DFT results

(100) Ba4 Ca2 Sr3 surface [C2/m, No. 12], t_film = 9.0 Å by vdW-DF3-opt2 => electronic density of states near the Fermi level (within about 0.2 eV) 2.329 states/eV per atom
(10-11) O6 Sn1 Ti2 surface [P-31m, No. 162], t_film = 12.4 Å by r2SCAN+D3(BJ)-ATM => valence band maximum below the vacuum level 7.7 eV
SrNbIr [P4/nmm], (100) surface, 11.3 Å film by hybrid DFT (HSE06) => calculated bandgap energy 0.0 eV
Br6 Mg1 Sc2 [C2/m, No. 12], nanosheet, 1L by MACE-MPA-0 (machine-learned potential) (remark: doubtful: it includes the strain energy of another functional's geometry) => E_form -1.7 eV per atom
Mg2TiAu3 [P4/mmm] by OFR2 => electronic density of states near the Fermi level (within about 0.2 eV) 0.495 states/eV per atom, near-EF spin polarization 16.62 %, maximum local spin moment 0.733 μB
Al2 Cu1 Pd1 [P4/mmm, No. 123], neutral aluminum vacancy (V(Al)), pure-element reservoirs, 32-atom supercell by MACE-MPA-0 (machine-learned potential) => formation energy E_f 1.0 eV
TiNiCu2, (001) film, about 10 Å thick ({001} on the underlying tetragonal axes) by hybrid DFT (HSE06) => WF 4.8 eV
(100) C4 Ta2 Ti1 W1 surface [I-4m2, No. 119], t_film = 6.6 Å by r2SCAN+SOC (remark: doubtful: it includes the strain energy of another functional's geometry) => γ_surf 1.6 J/m2
ordered AlP0.4Sb0.6 [I-4m2, No. 119] by SevenNet-l3i5 (machine-learned potential) => minimum optical phonon frequency ω_min at the Γ point (imaginary modes negative) 56.55 1/cm
ordered Zn2Si0.5Ge0.5O4 [I-4, No. 82] by DFT (r2SCAN) => median optical transition energy 10.93 eV, alloy formation enthalpy from the I-42d parent compounds Zn2SiO4 and Zn2GeO4 3.491 meV atom⁻¹
Cd3 Se1 Te5 Zn3 [P3m1, No. 156], neutral tellurium vacancy (V(Te)) (site 4 of 5), pure-element reservoirs, 36-atom supercell by DFT (LDA) (remark: doubtful: it includes the strain energy of another functional's geometry) => formation energy E_f 3.1 eV
Ag7 Au1 Cu1 [Cm, No. 8] by r2SCAN+SOC => E_form 0.0 eV per atom
Ta7V6 [R-3m], (10-11) surface, 12.9 Å film by HSE12 => WF 4.1 eV
Ca2Li8AsP3 [Pm] by DFT (r2SCAN) => mh* (harmonic average over directions) 0.422 mₑ, alloy formation enthalpy from the R-3m parent compounds CaLi4P2 and CaLi4As2 1.741 meV atom⁻¹
Cl6 Hg3 Se2 Zr1 [P21/c, No. 14] by r2SCAN+D3(BJ) => unit cell dimension a 6.566 angstrom, unit-cell parameter b 7.542 angstrom, c-axis lattice parameter 13.18 angstrom, lattice parameter β (conventional cell) 92.14 deg; vs lab value: a = 6.633, c = 13.113 Å (diffraction, on the paper's own axes)
NiC4N2H8O4 [C2/m, No. 12], nanosheet, 2-layer-thick film by optPBE-vdW => EA 4.0 eV
YFeGe [I4/mmm], (100) surface, 8.0 Å film by hybrid DFT (HSE06) => magnetic moment per atom 0.7 μ_B/atom
Al1 Cu2 Pt1 [I-4m2, No. 119], silicon substitutional on aluminum (Si(Al)), sublattice concentration 1/8 by r2SCAN+SOC => electronic density of states near the Fermi level (within about 0.4 eV) 0.337 states/eV per atom
(100) ordered Hg0.75Zn0.25Se surface [I-42m, No. 121], t_film = 9.0 Å by hybrid DFT (HSE06) => valence band maximum below the vacuum level 6.5 eV
ZrNi8 [I4/mmm] by PBEsol+DMFT => long-time d-shell moment in the paramagnet (maximum over sites) 0.206 μB, maximum equal-time d-shell moment 1.028 μB, quasiparticle mass enhancement factor m*/mb 1.876
Fe4 Mn1 Ni4 Pd1 [P4mm, No. 99], cobalt substitutional on nickel (Co(Ni)) (site 3 of 4), 25% Co doping by DFT (r2SCAN) => electronic density of states near the Fermi level (within about 0.4 eV) 0.654 states/eV per atom, near-EF spin polarization -56.44 %, net μ_spin per cell 19.42 μB, maximum local spin moment 3.734 μB
Zr2Ni2In [Cmmm], (110) surface, 11.3 Å film by DFT (LDA) => electronic density of states near the Fermi level (within about 0.2 eV) 0.872 states/eV per atom
Au1 Bi2 Sn1 [Pmmn, No. 59] by mBEEF (remark: doubtful: it includes the strain energy of another functional's geometry) => E_form 0.0 eV per atom
Rh3 W1 [P63/mmc, No. 194], rhenium substitutional on tungsten (Re(W)), 25% Re doping by DFT (LDA) => electronic density of states near the Fermi level (within about 0.4 eV) 0.785 states/eV per atom